First-principles data

With r²SCAN+U, we obtain for B1 Mn1 O4 Pb1 [Pnma, No. 62] a bulk modulus B0 of 65 GPa. With PBEsol+DMFT at 600 K, paramagnetic, we obtain for Ga-1212 (Sr2YCu2GaO7) an instantaneous local moment (DFT+DMFT) of 0.914 Bohr magnetons and a DMFT local moment m_loc on long timescales of 0.77 Bohr magnetons. Calculations on double perovskite Ba2ScSbO6 with HSE06 yield a calculated Eg of 5.44 eV. Measurements on it find a band gap of 4.2 eV (powder, diffuse reflectance). With r²SCAN, we obtain for Pm4 Si3 [I-43d, No. 220] (remark: 4f moments left out) a net magnetic moment μ of 0.00 μB per atom. With HSEsol, we obtain for Mn1 S4 Zn3 [P3m1, No. 156] a net magnetic moment μ of 0.00 μB per atom. With r²SCAN, we obtain for the (110) Bi12 O20 Ti1 surface [I23, No. 197] (remark: may be polar) a γ_surf of 0.68 J/m2. With r²SCAN, we obtain for the (101) surface of cementite (Fe3C) an E_vac − EF of 4.24 eV. Calculations on Ta2MoTc [Fm-3m] with r²SCAN yield a bulk modulus B0 of 256 GPa.